First-principles data

YTiO3 [R3c] by HSEsol (remark: doubtful) -> computed bandgap energy 1.3 eV [observed: YTiO3 (phase not stated): band gap 1.0 eV (Mott insulating phase, approximate)]
RuPt [P-6m2], (11-20) surface, 8.2 Å film by WC -> computed bandgap energy 0.0 eV
GaZnIr2 (110) surface [P4/mmm], thickness t = 12.7 Å by HISS -> computed bandgap energy 0.0 eV
Pd4RuTi3 (110) surface [P4/mmm], thickness t = 6.7 Å by DFT-PBEsol -> computed bandgap energy 0.0 eV
KGeH3 [P21/m] by DFT (LDA) -> computed bandgap energy 2.0 eV
ReRa2AgS4O2 [I4/mmm] by hybrid DFT (HSE06) -> computed bandgap energy 0.0 eV
CaYPt2, (110) film, about 10 Å thick (on the ordered crystal's own axes) by DFT-PBEsol -> computed bandgap energy 0.0 eV
Ge2STe [P21/m] by HISS -> computed bandgap energy 0.9 eV
Cs2Po5 [C2/m], (001) surface, 15.9 Å film by vdW-DF-C09 (remark: doubtful: the gap is so narrow that the bands may be crossed or inverted) -> computed bandgap energy 0.0 eV
Ti3Nb2Al2 [R-3m], (0001) surface, 20.0 Å film by hybrid DFT (HSE06) -> computed bandgap energy 0.0 eV
VSnO4 [I41md], (100) surface, 9.8 Å film by BEEF-vdW -> computed bandgap energy 0.0 eV
CsAcS2 [R-3m], (11-20) surface, 11.1 Å film by hybrid DFT (HSE06) -> computed bandgap energy 3.0 eV
Co2FeB, (010)-oriented film, thickness ≈ 10 Å by HSEsol -> computed bandgap energy 0.0 eV
ZnGaNO [Pmc21], (010) surface, 16.7 Å film by HSE12s -> computed bandgap energy 2.5 eV
CsHIF7 (010) surface [P-1], thickness t = 15.5 Å by r2SCAN+SOC -> computed bandgap energy 4.9 eV
Sn2Pb3Se4Te (11-20) surface [R3m], thickness t = 4.3 Å by hybrid DFT (HSE06) -> computed bandgap energy 1.8 eV
HgP2 (11-20) surface [Cm], thickness t = 6.7 Å by hybrid DFT (HSE06) -> computed bandgap energy 0.0 eV
Cs2PbGe2Te4 [C2/m] by hybrid DFT (HSE06) -> computed bandgap energy 1.0 eV
ZrS, (100)-oriented film, thickness ≈ 9 Å, O substituted for the outermost S by HISS -> computed bandgap energy 0.0 eV
ZnLaPO (100) surface [P4/nmm], thickness t = 12.0 Å by r2SCAN+rVV10 -> computed bandgap energy 1.4 eV [observed: bulk ZnLaPO (P4/nmm): band gap 1.5 eV (approximate)]
Co3IrRu (010) surface [Imm2], thickness t = 7.1 Å by HISS -> computed bandgap energy 0.0 eV
LiRuO3 [Pnma], (100) surface, 10.3 Å film by HSEsol -> computed bandgap energy 0.0 eV
PtSrAs [I41md] by TM -> computed bandgap energy 0.0 eV [observed: PtSrAs (P63/mmc): band gap 0 eV (a metal, no gap)]
Ag3In [Pmmn], (100) surface, 9.4 Å film by hybrid DFT (HSE06) -> computed bandgap energy 0.0 eV
Mn2MgCl6 [C2/m] by rVV10 (remark: not the ground state) -> computed bandgap energy 1.6 eV
MoW2Nb (110) surface [Fm-3m], thickness t = 9.0 Å by HSEsol+SOC -> computed bandgap energy 0.0 eV
CuNi2Co [R-3m] by hybrid DFT (HSE06) -> computed bandgap energy 0.0 eV
Ag4Au3 (100) surface [C2/m], thickness t = 12.3 Å by hybrid DFT (HSE06) -> computed bandgap energy 0.0 eV
W4NbS8Se2 [Cm] by DFT (r2SCAN) -> computed bandgap energy 0.0 eV
Cr3N2 [R-3c], (0001) surface, 7.1 Å film by vdW-DF-C09 -> computed bandgap energy 0.0 eV
Al2PdFe (110) surface [P4/mmm], thickness t = 8.3 Å by DFT-PBEsol -> computed bandgap energy 0.0 eV
Ti2LaBaO6 [P4/mmm] by PBEsol+DMFT -> computed bandgap energy 0.0 eV